crystal; space group; functional; incompressibility [GPa]; measured
BiTe; Pm, no. 6; r²SCAN+rVV10; 37; -
ZnMn16Ca7As16; Cm, no. 8; r²SCAN; 55; -
BaNiF6; R-3m; r²SCAN+U; 59; -
CuCr2O4; I41/amd; r²SCAN+U; 189; bulk modulus 152 GPa (powder, 300 K, diamond-cell X-ray diffraction in helium)
CrFeSr2O8; P-1, no. 2; r²SCAN; 62; -
Hg2Sc3N2; R-3m, no. 166; r²SCAN; 117; -
LaP5; P21/m; r²SCAN; 40; -
IrPd7S8; P-4, no. 81; r²SCAN; 129; -
HfIn2N2; P-3m1, no. 164; r²SCAN; 50; -
CuCo3Ge4; Pm, no. 6; PBEsol; 158; -
MgCa3Te4O16; P2, no. 3; r²SCAN; 97; -
tetragonal FeMnAs; -; r²SCAN; 97; -
V3Au2AgO12; C2/c, no. 15; r²SCAN+U; 22; -
HoReB4; Pbam; r²SCAN; 244; -
Mg4Pd5Sb4; P-4m2; r²SCAN+rVV10; 99; -
Al12Zn; P63/m, no. 176; r²SCAN; 91; -